First-principles data

We ran HSE06 on ordered PbS0.2Se0.6Te0.2 (R3m) and found that its mean atomic volume is 29.8 A^3/atom.
We ran r2SCAN on Rh2Sc3Mg3 (P-62m) and found that its unit-cell parameter a is 7.553 Å, its lattice parameter c is 3.202 Å, its theoretical density is 4.342 g/cm^3 and its average nearest-neighbor distance ⟨dNN⟩ is 2.843 Å.
We ran LDA on SnMn3Nb2 (R-3m) (cell parameters taken from Nb2Mn3Ge) and found that its N(E) within ~0.2 eV of EF is 1.116 states/eV per atom, its DOS spin polarization near EF is 49.92 % and its maximum local spin moment is 0.974 Bohr magnetons.
When Nb2Pt (P4/nmm) is calculated with HSEsol, the compression modulus is 228 GPa.
When CuAg2Si (P4/mmm) is calculated with rSCAN, the N(E) within ~0.2 eV of EF is 0.305 states/eV per atom and the avg. Fermi velocity vF is 9.701 10⁵ m/s.
When YCoAl5 (P4/mmm) (on the lattice of ScCoAl5) is calculated with PBEsol, the basal-plane ρe-ph at 300 K is 6.589 μΩ·cm, the phonon contribution to the c-axis resistivity at 300 K is 18.04 μΩ·cm, the electron-phonon coupling constant λ is 0.169 and the 300 K electron mean free path is 20.12 nm.
When Al5Re (Amm2) is calculated with r2SCAN, the N(E) within ~0.4 eV of EF is 0.198 states/eV per atom and the highest zone-center phonon frequency of the computed cell is 443.9 1/cm.
We ran HSE06 on KAlSiO4 (I-4) (+3.6% biaxial strain in the (110) plane) and found that its theoretical lowest direct band-gap energy E_dir is 6.120 eV.
We ran HSE06 on AlNi2Nb (P4/mmm) and found that its theoretical bandgap is 0.00 eV. In the lab, AlNi2Nb (Heusler, Fm-3m) shows a band gap of 0 eV (a metal, no gap).
When L21 SnMnCo2 is calculated with HSE12s, the magnetic moment per atom is 2.06 μ_B/atom. In experiments on it, the saturation moment per atom is 1.27 μB (saturation magnetisation).
We ran HISS on Al5Rh (P-62m) and found that its N(E) within ~0.2 eV of EF is 0.448 states/eV per atom.
When ordered TiSi0.75Ge0.25Se (I-42m) is calculated with PBEsol, the elastic tensor component C44 is 93.22 GPa, the Poisson's ratio νH in the Hill approximation is 0.210, the polycrystalline longitudinal sound velocity is 6.431 km/s, the transverse acoustic velocity vT in polycrystalline form is 3.896 km/s and the θD^el is 509.5 K.